Simulation summary

* cubic Laves phase NbCr2: OFR2 atomic volume 13.5 Å³/atom [measured: volume = 14.13 Å³/atom (diffraction)]
* Cs2LiInCl6 in Fm-3m, under 1 GPa: HSE atomic volume 27.0 Å³/atom [measured: Cs2LiInCl6 (R-3m) at ambient pressure: volume = 28.02 Å³/atom (diffraction)]
* BaPtF6 in R-3m: SevenNet-l3i5 (machine-learned potential) heat of formation -2.45 eV atom⁻¹
* D022-Mn3Ga in I4/mmm, under uniaxial strain of +1% in the [001] direction: r²SCAN+rVV10 magnetic moment per atom 0.50 μB per atom [measured: unstrained Mn3Ga (D0_22, I4/mmm): saturation moment per atom = 0.1 μB]
* Zn2Cd3In2S8 in F222: PBEsol+D3 conduction-band effective mass 0.15 m_0
* In3P2As in Imm2: GGA-PBEsol heat of formation -0.20 eV atom⁻¹
* Ga2SnPbSe2 in Cm, in the Ga2SnGeSe2 lattice: r²SCAN+rVV10 calculated E_gap 0.00 eV
* Ca2MgCo2 in Immm: r²SCAN (remark: doubtful: it relaxed to a cell whose proportions differ from the given one's by over 8%; without LO-TO splitting) highest-frequency Γ mode without LO–TO splitting 272 cm-1
* Pb2ZnSe3 in Cc: r²SCAN lowest zone-center optical phonon frequency (negative if imaginary) 26.76 cm-1
* InGa3BSb5 in R3m: MACE-MPA-0 (machine-learned potential) heat of formation 0.07 eV atom⁻¹
* Nb8Tl in Fmmm, in the Nb8Al lattice: SevenNet-l3i5 (machine-learned potential) lowest zone-center optical phonon frequency (negative if imaginary) 63.46 cm-1
* SrYAuSTe2 in Cmcm: GGA-PBEsol transverse elastic wave velocity in the polycrystal 2.047 km s⁻¹, Debye temperature from elastic constants 227.7 K
* TaNb2Pt3Al6 in Cmmm: MS2 (remark: doubtful: it includes the strain energy of another functional's geometry) heat of formation -0.64 eV atom⁻¹
* SrNb2Si2C in P4/mmm: MACE-MPA-0 (machine-learned potential) atomic volume 17.8 Å³/atom
* SrSnSeO6 in P312: HSE conduction-band effective mass 0.45 m_0
* WC-type NbN in P-6m2, under 7.5 GPa: r²SCAN a-axis lattice constant 2.930 Å, c-axis length 2.859 Å, density 8.353 g cm⁻³, avg. NN distance r_NN 2.215 Å, shortest bond length from N to its first coordination sphere 2.215 Å, maximum distance from N to its first-shell neighbors 2.215 Å [measured: NbN (WC type, P-6m2) at ambient pressure: a = 2.95, c = 2.772 Å (N-deficient, NbN0.80-NbN0.90); NbN (δ, cubic, Fm-3m) at ambient pressure: density = 8.3 g/cm³]
* VRuIrPt in Pmmm, in the VFeIrPt lattice: r²SCAN-L calculated E_gap 0.00 eV
* Ba2LaNbO6 in I4/m: r²SCAN+D3(BJ)-ATM atomic volume 16.1 Å³/atom [measured: Ba2LaNbO6 (C2/m): volume = 16.10 Å³/atom (diffraction)]
* MgAg2SiSe4 in I-4: DD-RSH-CAM calculated E_gap 2.62 eV
* MnMgC2O6 in R-3: GGA-PBEsol heat of formation -1.79 eV atom⁻¹
* TaPt in P4/mmm: RPA@PBEsol (remark: doubtful: it includes the strain energy of another functional's geometry) heat of formation -0.68 eV atom⁻¹
* Ni2CuIn in P4/mmm: HSE D(E) averaged from about 0.2 eV below to about 0.2 eV above E_F 0.219 states/eV per atom
* V3Mo2 in R-3m: mBEEF atomic volume 14.0 Å³/atom
* Zn4InHg3Al4 in I4mm: HSEsol+SOC calculated E_gap 0.00 eV
* chalcopyrite AgAlTe2, under 4 GPa: r²SCAN (remark: without LO-TO splitting) highest-frequency Γ mode without LO–TO splitting 340 cm-1
* BaSrMgTeO6 in Cm: SevenNet-0 (machine-learned potential) (remark: doubtful: the cell is unstable against strain in DFT) bulk elastic modulus 117 GPa
* Mg2SeBr2 in P-3m1: TM (remark: doubtful: it includes the strain energy of another functional's geometry) heat of formation -1.56 eV atom⁻¹
* ordered GaP0.5As0.25Sb0.25 in P-4m2: GFN1-xTB (tight binding) (remark: without LO-TO splitting) highest-frequency Γ mode without LO–TO splitting 320 cm-1
* KSr2O6I in R-3, -0.75% (11-20) biaxial strain: GGA-PBEsol atomic volume 15.2 Å³/atom
* ordered InAl0.5Ga0.5NSb in Pm: r²SCAN heat of formation -0.12 eV atom⁻¹
* ScPt2Si2 in C2/m: HSE12 (remark: without LO-TO splitting) highest-frequency Γ mode without LO–TO splitting 465 cm-1
* RuCo2NiSi8 in P4/mmm, +3% biaxial strain in the (001) plane, other dimensions held: GGA-PBEsol D(E) averaged from about 0.4 eV below to about 0.4 eV above E_F 0.412 states/eV per atom, strain energy 26.41 meV atom⁻¹, mean biaxial stress (tension positive) 9.745 GPa